DFT results

1. Bi3Mn2SbSeS7 (space group Cm): r²SCAN+rVV10 volume 24 Å³/atom
2. KNbTe2 (space group Cm, No. 8): r²SCAN+rVV10 volume 29 Å³/atom
3. CaHORhTe2 (space group P3m1, No. 156): r²SCAN+rVV10 volume 19 Å³/atom
4. Ba2Na2O6 (space group C2/m, No. 12): r²SCAN volume 15 Å³/atom
5. LSO (Lu2O5Si): r²SCAN+rVV10 volume 13 Å³/atom; vs lab value: volume 12.86 Å³/atom (293 K, diffraction)
6. As4Ca4Sn (space group P-421c, No. 114): r²SCANh volume 28 Å³/atom
7. Li4Tm3Sb2 (space group P-62m): r²SCAN volume 26 Å³/atom
8. YScSe2 (space group R3m): r²SCAN volume 22 Å³/atom
9. GeS2 (space group I213): r²SCAN+rVV10 volume 30 Å³/atom; vs lab value: GeS2 (I-42d): volume 22.88 Å³/atom (diffraction)
10. BiCsO6RaTe (space group R-3m, No. 166): PBEsol volume 16 Å³/atom
11. BiCdO6Sb (space group P312, No. 149): HSE06 volume 13 Å³/atom
12. HfO6V3 (space group R3, No. 146): r²SCAN volume 11 Å³/atom
13. SrV11As8O35 (space group P4): r²SCAN+U volume 14 Å³/atom
14. GaO2Tl (space group I-42d, No. 122): r²SCAN+rVV10 volume 16 Å³/atom
15. LiSbTe2 (space group P-3m1): r²SCAN+rVV10 volume 28 Å³/atom
16. Li17Zr9N17 (space group R3m): r²SCAN volume 10 Å³/atom